| formula | symmetry | system | expt. | method | computed electronic band gap [eV] |
|---|---|---|---|---|---|
| ZrCu | P4/nmm | - | - | rVV10 | 0.0 |
| Li3Au | Fm-3m | - | - | LDA | 0.0 |
| MgZnSe2 | R-3m | +2% biaxial strain in the (0001) plane | - | GGA-PBE | 0.2 |
| tantalum phosphide | P-6m2 | lattice parameters set to MoP values | unstrained TaP (I41md): band gap 0 eV (metallic, no gap) | vdW-DF-C09 | 0.0 |